Within DFT (PBEsol), ordered Si0.5Sn0.5 (space group P-6m2, no. 187) (-2.4% isotropic strain within the (0001) plane) is found to have a c44 of 26.34 GPa, an energy relative to the unstrained structure of 15.20 meV atom⁻¹, a ⟨σ_∥⟩ (tension positive) of -3.800 GPa, a Poisson's ratio (Hill) of 0.290, a longitudinal wave speed c_L in a polycrystal of 5.034 km/s and an isotropic aggregate V_S of 2.738 km/s.
Within DFT (PBEsol), purple plague (AuAl2) (space group Fm-3m, no. 225) (+0.8% isotropic strain within the (110) plane) (remark: without LO-TO splitting) is found to have a highest-frequency Γ mode without LO–TO splitting of 262 cm⁻¹.
Within DFT (r2SCAN), β′-CuZn is found to have a volume per atom of 12.6 A^3/atom. Experimentally, it has a volume of 12.77 Å³/atom (diffraction).
BeWO4 (space group F-43m) was studied in DFT (r2SCAN), where its electron effective mass m* equals 2.79 mₑ.
wurtzite ZnS (space group P63mc) was studied in mBJ, where its directionally averaged hole effective mass (harmonic mean) equals 0.670 mₑ. Experimentally, ZnS (P63mc) has a hole mass of 1.4 m_e (along c, top).
Within DFT (PBEsol), half-Heusler YPtBi is found to have a bulk modulus K of 99 GPa.
Within DFT (PBEsol), Ti2Cd (space group I4/mmm, no. 139) (+0.8% isotropic strain within the (001) plane) is found to have a lattice parameter a of 2.839 Å, a c-axis lattice parameter of 13.21 Å, a crystallographic density D_x of 6.494 g/cc, a mean nearest-neighbor separation of 2.808 Å, a min. Ti–1NN distance of 2.792 Å and a maximum distance from Ti to its first-shell neighbors of 3.076 Å. Experiment gives unstrained Ti2Cd (MoSi2 type, I4/mmm) a = 2.865, c = 13.42 Å.
Within DFT (LDA), InAl2P2Sb (space group I-4m2) is found to have a volume per atom of 24.1 A^3/atom.
Within DFT (PBEsol), cubic Li3Sb (at 4.5 GPa) is found to have a computed VBM–CBM gap of 0.77 eV. In experiments on Li3Sb (β, Fm-3m) at ambient pressure, the band gap is 1.25 eV.
Within GW (G0W0@PBE), half-Heusler TiCoSb is found to have a computed VBM–CBM gap of 1.33 eV.
Within PET-MAD-S 1.6 (machine-learned potential), K2PdCl4 (space group P4/mmm, no. 123) is found to have a volume per atom of 29.1 A^3/atom. Experimentally, it has a volume of 28.77 Å³/atom (diffraction).
Within HSE06@PBE, low quartz (SiO2) (+1% isotropic strain within the (0001) plane) is found to have a computed minimum direct energy gap of 7.926 eV. Measurements on unstrained SiO2 (P42/mnm) find an optical gap of 8.75 eV (single crystal, 290 K, optical absorption threshold).
ordered Cd0.5Hg0.5S (space group P3m1, no. 156) was studied in DFT (PBEsol), where its volume per atom equals 25.1 A^3/atom.
Within DFT (r2SCAN), perovskite CsCdF3 is found to have a lattice parameter a of 4.487 Å, a crystallographic density D_x of 5.555 g/cc, a mean nearest-neighbor separation of 2.430 Å, a min. F–1NN distance of 2.244 Å and a maximum distance from F to its first-shell neighbors of 2.244 Å. Experimentally, CsCdF3 (Pm-3m) has a = 4.465 Å (cubic perovskite) and a density of 5.639 g/cm³ (perovskite (cubic), 298 K, X-ray).
Within PET-MAD-S 1.6 (machine-learned potential), InAuAgSn (space group P3m1, no. 156) is found to have a bulk modulus K of 66 GPa.
ordered Sc0.5Al0.5N (space group P3m1, no. 156) was studied in DFT (PBEsol), where its minimum optical phonon frequency ω_min at the Γ point (imaginary modes negative) equals 207.2 cm⁻¹, its lattice thermal conductivity at 300 K, averaged over x, y and z equals 69.10 W m-1 K-1, its κ_ph(300 K) perpendicular to the c axis equals 74.90 W m-1 K-1, its κ_ph ∥ c at 300 K equals 57.52 W m-1 K-1 and its average lattice thermal conductivity of the isotopically pure crystal at 300 K equals 69.14 W m-1 K-1.
fluorite-type BaF2 (at 8 GPa) was studied in HSE06@PBE, where its computed minimum direct energy gap equals 9.594 eV. Experiment gives BaF2 (Fm-3m) at ambient pressure a smallest direct gap of 11.0 eV (far-UV reflectance).
Within PET-OMAD-S (machine-learned potential), Si4Ge3C (space group P-43m) is found to have a ΔH_f of 0.16 eV/atom.
Within DFT (LDA), Mg3NF3 (space group Pm-3m, no. 221) (+2.4% isotropic strain within the (111) plane) is found to have a volume per atom of 10.6 A^3/atom. In the lab, unstrained Mg3NF3 (Pm-3m) shows a volume of 10.71 Å³/atom (diffraction).
Pt (under +1.2% shear between [110] and [001]) was studied in DFT (PBEsol), where its λ_e-ph equals 0.551 and its electron mean free path at 300 K equals 5.859 nm. Measurements on unstrained Pt (Fm-3m) find an electron–phonon coupling constant of 0.6 (empirical, from tunnelling, Tc and specific heat).
Within DFT (PBEsol), YLi2B2C (space group I4/mmm, no. 139) is found to have a ΔH_f of -0.18 eV/atom.
Within DFT (LDA), GeSSe (space group P3m1) is found to have a c44 of 11.34 GPa and a Poisson's ratio (Hill) of 0.279.
Within PET-OMAD-S (machine-learned potential), Y2BiAs (space group P4/mmm) is found to have a bulk modulus K of 64 GPa.
Within r2SCAN+D3(BJ), tetragonal rutile SnO2 (-3% isotropic strain within the (001) plane) is found to have a volume per atom of 11.6 A^3/atom. In experiments on unstrained SnO2 (P42/mnm), the volume is 11.97 Å³/atom (diffraction).
ScInAl2N4 (space group P4mm, no. 99) (at the lattice parameters of ScGaAl2N4) was studied in DFT (PBEsol) (remark: doubtful: the gap is so narrow that the bands may be inverted), where its electron effective mass m* equals 0.21 mₑ.
C (space group Fd-3m) (-1% biaxial strain in the (001) plane) was studied in Tersoff (force field), where its energy relative to the unstrained structure equals 4.279 meV atom⁻¹ and its ⟨σ_∥⟩ (tension positive) equals -12.32 GPa.
antifluorite Rb2S (-1.6% isotropic strain within the (001) plane) was studied in PBE+D3(BJ) (remark: doubtful), where its directionally averaged hole effective mass (harmonic mean) equals 2.500 mₑ.
antifluorite K2S (uniaxially strained by +2% along [111]) was studied in GW (G0W0@LDA), where its computed minimum direct energy gap equals 4.269 eV.
Within DFT (PBEsol), WTiCSi (space group Pmm2, no. 25) is found to have a near-Fermi-level density of states (DOS, window half-width ≈ 0.2 eV) of 0.797 states/eV per atom, an average Fermi velocity of 2.418 10⁵ m/s, a Hill shear modulus of 75.79 GPa, a polycrystalline Young's modulus (Hill) of 202.9 GPa, a Drude plasma energy ħω_p averaged over directions of 3.632 eV and a bulk resistivity × MFP, directional mean of 10.80 10⁻¹⁶ Ω m².
HfNbGe2 (space group P4/mmm, no. 123) was studied in DFT (PBEsol), where its bulk modulus K equals 138 GPa.
Ni3Sn2Te2 (space group R-3m) was studied in PW91, where its near-Fermi-level density of states (DOS, window half-width ≈ 0.2 eV) equals 0.663 states/eV per atom.
Within DFT (PBEsol), InAl2PAs2 (space group P3m1) (-1.5% uniaxial strain along [1-100]) is found to have a minimum optical phonon frequency ω_min at the Γ point (imaginary modes negative) of 46.53 cm⁻¹, a lattice thermal conductivity at 300 K, averaged over x, y and z of 16.73 W m-1 K-1, a κ_ph(300 K) perpendicular to the c axis of 19.94 W m-1 K-1, a κ_ph ∥ c at 300 K of 10.30 W m-1 K-1 and an average lattice thermal conductivity of the isotopically pure crystal at 300 K of 16.74 W m-1 K-1.